ZrCo$_{2}$P$_{2}$ (space group P$\bar{3}$m1, #164) by mBEEF => V/N 13.7 Å³ per atom
CuAuCdGeS$_{3}$Te (space group P1, #1), P = 2 GPa by MACE-MPA-0 (machine-learned potential) => V/N 23.0 Å³ per atom
Sr$_{2}$Ag$_{2}$Se$_{3}$ (space group C2/m, #12) by SevenNet-0 (machine-learned potential) => V/N 26.3 Å³ per atom
B$_{3}$N$_{2}$Sb (space group P3m1, #156) by BEEF-vdW => V/N 10.4 Å³ per atom
TaMoN (space group P4/nmm, #129) by PET-MAD-S 1.6 (machine-learned potential) => V/N 12.4 Å³ per atom; vs measured: volume 12.34 Å³/atom (diffraction)
MgLaCu$_{2}$ (space group Fm$\bar{3}$m, #225) by HSE12s => V/N 21.2 Å³ per atom
beta-carborundum, +3% (111) biaxial strain by DFT (r2SCAN) => V/N 10.9 Å³ per atom; vs measured: unstrained SiC (F-43m): volume 10.35 Å³/atom (diffraction)
Cu2MnSiSe4 (space group I-42m) by hybrid DFT (HSE06) => V/N 22.1 Å³ per atom
HfNbSi (space group Ima2, #46) by BEEF-vdW => V/N 17.4 Å³ per atom
SnGeSi$_{4}$ (space group I$\bar{4}$m2, #119), -0.75% (001) biaxial strain by DFT (LDA) => V/N 21.9 Å³ per atom
GeBiF$_{5}$ (space group C2/c, #15) by SevenNet-0 (machine-learned potential) => V/N 20.0 Å³ per atom
ordered In$_{0.75}$Ga$_{0.25}$P (space group Pmm2, #25) by DFT (r2SCAN) => V/N 24.3 Å³ per atom